TbPdIn (space group P-62m), (10-10) surface, 6.6 Å film by PBEsol → net magnetization 1.97 μB/atom
hexagonal HoH3O3 by mTASK → net magnetization 0.57 μB/atom; vs lab value: net moment 1.09 μB/atom (along c, by magnetisation measurements, on a single crystal)
Ca2MnO4 (dicalcium manganate), (010)-oriented film, about 14 Å thick (on the ordered crystal's own axes) by PBEsol → net magnetization 0.43 μB/atom
TiVRhGa (110) (space group F-43m), 4.3 Å film by HSE06 → net magnetization 0.77 μB/atom
FeCoNi3 (110) (space group Cmcm), 13.8 Å film by LDA → net magnetization 1.25 μB/atom
LaMnSbO6 (11-20) (space group P312), 5.1 Å film by vdW-DF-cx → net magnetization 0.33 μB/atom
Cr5Al (space group Cmmm) by optB86b-vdW (remark: doubtful) → net magnetization 0.41 μB/atom
CoNi2Cu5 (11-20) (space group R3m), 6.2 Å film by PBEsol → net magnetization 0.36 μB/atom
Ca2CuFeO3S (space group P4/nmm) by HSE06 → net magnetization 0.62 μB/atom
PdNiF2 (space group R-3m), (11-20) surface, 7.1 Å film by BLYP → net magnetization 0.36 μB/atom
double perovskite La2NiPtO6 (010), 5.7 Å film by PBEsol → net magnetization 0.20 μB/atom
AgCoF4 (space group Cmmm) by vdW-DF2 (remark: not the ground state) → net magnetization 0.54 μB/atom
DyNiSi2 (space group Cmcm) by SCAN+rVV10 (remark: not the ground state) → net magnetization 1.21 μB/atom
La2ZnIrO6 (010) (space group P21/c), 5.7 Å film by HSE06 → net magnetization 0.10 μB/atom
Ba2PoMnO6 (110) (space group Fm-3m), 8.7 Å film by PBEsol (remark: not the ground state) → net magnetization 0.30 μB/atom
Fe6Co (110) (space group I4/mmm), 5.9 Å film by PBEsol → net magnetization 2.45 μB/atom
Fe5Ir (space group Cmmm), (010) surface, 4.3 Å film by r2SCAN → net magnetization 2.77 μB/atom
Ba3IrO6 (space group C2/m) by PBEsol (remark: not the ground state) → net magnetization 0.29 μB/atom
PdNi (space group P3m1), (11-20) surface, 7.9 Å film by HISS (remark: doubtful: the run may have ended in a false, metastable or unconverged electronic or spin state) → net magnetization 0.53 μB/atom
SrMnTeO6 (space group P312), (11-20) surface, 10.2 Å film by PBEsol → net magnetization 0.33 μB/atom
Co4InS8 (space group F-43m), (001) surface, 4.8 Å film by PBEsol → net magnetization 0.23 μB/atom
Ta3Mo2Fe (space group P4/mmm), (110) surface, 8.9 Å film by HISS → net magnetization 0.27 μB/atom
Rh4Ni5 (100) (space group I4/mmm), 11.6 Å film by HSE06 → net magnetization 1.09 μB/atom
RuCo4Ni3 (110) (space group Pmm2), 8.1 Å film by r2SCAN → net magnetization 1.43 μB/atom